Computed values

With optB86b-vdW, we obtain for intermetallic TaAgCu4 (space group F-43m) an energy of formation of 0.11 eV/atom.

With PBEsol, we obtain for Au2CoSn (space group P4/mmm) a lowest optical phonon at the zone centre (negative if imaginary) of 46.68 cm⁻¹.

With r²SCAN, we obtain for C8H6CrSe4 (space group P-1) a mean electron mass of 1.51 m_e.

With HSE06, we obtain for K4In4As3P (space group P1) (remark: doubtful) a mean electron mass of 0.20 m_e.

Calculations on LiHTe (space group Pmc21) with WC yield a calculated band gap of 1.77 eV.

Calculations on SnSi4C (space group Imm2) with r²SCAN yield a density of states within about 0.2 eV of the Fermi level of 0.112 states/eV per atom.

Calculations on intermetallic Mo3Co3Ru2 (space group Pmm2) with PBEsol yield a net moment of 0.34 μB/atom.

With r²SCAN, we obtain for intermetallic Ru2CuAl6 (space group C2/m) (P = 10 GPa) a longest distance from Ru to its first shell of neighbours of 3.132 Å and a change in volume of -5.469 %.

Calculations on SbNO2H6 (space group Cmmm) with r2SCAN+D3(BJ) yield a mean distance to the nearest neighbour of 1.420 Å, a lattice constant a of 5.123 Å, a lattice constant c of 6.163 Å and a mean distance from the H site to its first shell of neighbours of 1.481 Å.

With r2SCAN+SOC, we obtain for pentaniobium trisilicide (space group I4/mcm) a calculated band gap of 0.00 eV. In experiments on Nb5Si3 (I4/mcm), the band gap is 0 eV (metallic, no gap).

With PBEsol, we obtain for potassium hexaboride (space group Pm-3m) a bulk modulus of 137 GPa.

Calculations on Co2NiGa (space group P4/mmm) (spins parallel) with TM yield a volume of 11.2 Å³/atom.

With PBEsol, we obtain for inverse Heusler Mn2CoGe (biaxially strained by -1.5% in the (001) plane) a net moment of 0.75 μB/atom. As measured, unstrained Mn2CoGe (F-43m) has a saturation moment per atom of 0.7475 μB (polycrystal, 5 K, SQUID).

Calculations on lanthanum indium bismuth selenide (LaIn2BiSe4) (space group P2/m) (biaxially strained by +2.4% in the (010) plane) with PBEsol yield an energy relative to the unstrained cell of 7.233 meV/atom and a mean in-plane stress, positive in tension of 1.641 GPa.

Calculations on Ge3C4 (space group C2/m) with PBEsol yield a volume of 11.2 Å³/atom.

Calculations on sodium strontium selenide (Na2SrSe2) (space group P-3m1) (biaxially strained by -1% in the (11-20) plane) with r²SCAN (remark: doubtful: two programs disagree under PBEsol) yield a hole mass (harmonic mean over directions) of 0.750 m_e.

Calculations on magnesium indium selenide (space group P-42m) with HSE06 yield a calculated smallest direct gap of 2.057 eV.

Calculations on K2PdHg2Cl8 (space group C2/m) (-1.5% biaxial strain in the (100) plane) with PBEsol (remark: doubtful) yield a hole mass (harmonic mean over directions) of 2.493 m_e.

Calculations on AgAlFBr3 (space group P1) with MS2 yield a mean electron mass of 0.43 m_e.

With PET-MAD-S 1.6 (machine-learned potential), we obtain for Rb3PoF (space group Pm-3m) a shear modulus (Hill average) of 11.36 GPa, a Young's modulus (Hill average) of 28.48 GPa, an elastic constant C11 of 38.80 GPa, an elastic constant C12 of 9.40 GPa, an elastic constant C44 of 9.56 GPa and a Poisson's ratio (Hill average) of 0.253.

With r²SCAN, we obtain for cadmium titanium oxide (space group P-1) (lattice parameters set to CuTiO3 values) (remark: doubtful) a mean electron mass of 1.31 m_e.

Calculations on ordered Mg0.6Hg0.4Se (space group I-4m2) (biaxially strained by +1.5% in the (001) plane) with MACE-MPA-0 (machine-learned potential) yield a volume of 28.9 Å³/atom.

Calculations on ordered GaTe0.25S0.75 (space group Pm) (ordering with P1 symmetry, 39% of pairs unlike) with HSE06+D3(BJ) yield a calculated band gap of 1.81 eV.

Calculations on calcium magnesium germanide (CaMg2Ge2) (space group I4/mmm) with OFR2 yield a calculated band gap of 0.00 eV.

Calculations on nickel silver copper germanide (NiAgCu12Ge2) (space group Imm2) (-3.6% biaxial strain in (001), no Poisson relaxation) with r²SCAN yield a mean distance to the nearest neighbour of 2.453 Å, a shortest distance from Cu to its first shell of neighbours of 2.425 Å and a longest distance from Cu to its first shell of neighbours of 2.643 Å.

With r²SCAN, we obtain for FePtF6 (space group P-31c) a density of states within about 0.4 eV of the Fermi level of 0.304 states/eV per atom, a spin polarisation near the Fermi level of -99.87 % and a largest spin moment on one atom of 3.991 μB.

With HLE17, we obtain for Sr3Bi2O4Te2 (space group R-3m) a calculated smallest direct gap of 1.820 eV.

With PBEsol, we obtain for intermetallic EuNiGa6 (space group P4/mmm) an elastic Debye temperature of 304.0 K.

Calculations on diantimony pentoxide (space group Cmmm) with TM yield a calculated band gap of 0.00 eV. Experiment gives Sb2O5 (phase not stated) a band gap of 3.0 eV (anodic passive film on the metal).

Calculations on cesium sodium niobium selenide (CsNa2NbSe4) (space group I-42m) with PBEsol yield a calculated band gap of 1.65 eV.

With HSE06@PBE, we obtain for Mg3CdF8 (space group Cmmm) (+3% biaxial strain in the (100) plane) a calculated smallest direct gap of 7.364 eV.

Calculations on Cu2CdGeSe2Te2 (space group P1) (ordering with P1 symmetry, 67% of pairs unlike) with r2SCANh yield a calculated band gap of 0.68 eV.